First-principles data

We ran BLYP on B20 AlPt and found that its cell length a is 4.986 angstrom. In experiments on it, a = 4.866 Å (FeSi type).
We ran HSEsol on CdCl2-type NiI2 (R-3m) and found that its cell length a is 3.903 angstrom and its c-axis length is 20.375 angstrom. In experiments on it, a = 3.895, c = 19.63 Å (CdCl2 type, X-ray diffraction).
We ran r²SCAN0 on orthorhombic germanium(II) sulfide (Pnma) and found that its cell length a is 10.929 angstrom, its cell parameter along the b axis is 3.552 angstrom and its c-axis length is 4.572 angstrom. As measured, GeS (Pnma) has a = 10.47, b = 3.64, c = 4.3 Å (295 K, on the paper's own axes).
We ran BEEF-vdW on NaCl-type neodymium(III) nitride and found that its cell length a is 5.178 angstrom. Measurements on it find a = 5.14 Å (NaCl type, structure type probable).